Calculated properties

Formula; Space group; Case; Method; Remark; V/N [Å3/atom]; experiment
pyrite-type germanium oxide; -; -; mBEEF; -; 9; GeO2 (P42/mnm): volume = 9.26 Å³/atom (diffraction)
Sr₂OIBr; #46; -0.75% biaxial strain in the (100) plane; HSE06 hybrid DFT; -; 30; -
Mn₂Fr₂BrCl₅; #38; -; r2SCAN meta-GGA; not the ground state; 31; -
MnP-type palladium monosilicide; #62; -2% biaxial strain in the (001) plane; optB88-vdW; -; 15; unstrained PdSi (Pnma): volume = 14.51 Å³/atom (diffraction)
LiGaSeS; I212121; -; HSE06 hybrid DFT; -; 22; -
AgTeO₃; #11; -; HSEsol; -; 13; -
Pb₂ScLiO₆; #146; -; r2SCAN+rVV10; -; 12; -
BaCsCO₃F; #187; -; DFT (PBEsol); -; 19; -
TaRh2; Cmmm; -; r2SCAN+SOC; -; 15; -
SrAgAsO4; Cmcm; -; PET-OMat-S (machine-learned potential); -; 16; -
Cu₂AgSbTe₄; #121; -; HSE06 hybrid DFT; -; 30; -
CS₁₄; #166; -; DFT-LDA; -; 22; volume = 25.30 Å³/atom (diffraction)